Computed values

compound & symmetry & case & method & remark & calculated bandgap [eV] & expt. \\
\hline
paraelectric CsH$_2$PO$_4$ & - & - & optB86b-vdW & - & 5.35 & - \\
monoclinic GaTe & C2/m & - & PBE0 & - & 2.60 & band gap = 1.69 eV (298 K) \\
Y2Mo4O15 & P21/c & - & r2SCAN+rVV10 & - & 3.76 & optical gap = 3.5 eV (roughly, from a Tauc plot for an indirect gap, at an unstated temperature, by diffuse reflectance, on a powder) \\
orthorhombic CsNbB$_2$O$_6$ & Pmn2$_1$ & at the r2SCAN geometry & r2SCANh & - & 4.64 & - \\
cubic BaF2 & Fm-3m & - & B3LYP & - & 8.85 & band gap = 10.6 eV \\
cubic HgF$_2$ & - & - & HSE06 & - & 2.90 & - \\
O'3-NaNiO2 & C2/m & - & r2SCAN+D4 & - & 0.21 & - \\
tetragonal Li$_2$PbGeS$_4$ & I$\bar{4}$2m & at the r2SCAN geometry & HISS & - & 3.38 & optical gap = 2.41 eV (reported as an indirect gap, at an unstated temperature) \\
rhombohedral CrF$_3$ & R$\bar{3}$c & - & LDA & - & 1.43 & - \\
orthorhombic KH$_3$Se$_2$O$_6$ & Pbcn & geometry optimized at the r²SCAN+rVV10 level & B3LYP & - & 6.43 & optical gap = 4.9 eV (single crystal, 298 K, approximate value, optical absorption edge) \\
rock-salt CaTe & - & geometry optimized at the r²SCAN+rVV10 level & G₀W₀@HSE06 & - & 3.21 & optical gap = 4.1 eV \\
orthorhombic Cu$_2$ZnSiS$_4$ & Pmn2$_1$ & - & PBE & - & 1.24 & band gap = 3.25 eV (orthorhombic, wurtzite-derived) \\
orthorhombic CsSmGeSe$_4$ & P2$_1$2$_1$2$_1$ & geometry optimized at the r²SCAN+rVV10 level & LC-ωPBE & 4f levels left out & 7.24 & band gap = 2.2 eV \\
BaZnOS & Cmcm & on the r2SCAN structure & G₀W₀@PBE & - & 3.80 & band gap = 3.9 eV (powder, diffuse reflectance) \\
tetragonal BaCuSeF & P4/nmm & - & RPBE & - & 1.38 & band gap = 3.0 eV (298 K, bulk sample, undoped) \\
chalcopyrite ZnSnAs$_2$ & - & geometry optimized at the r²SCAN+rVV10 level & mTASK & - & 0.84 & band gap = 0.75 eV \\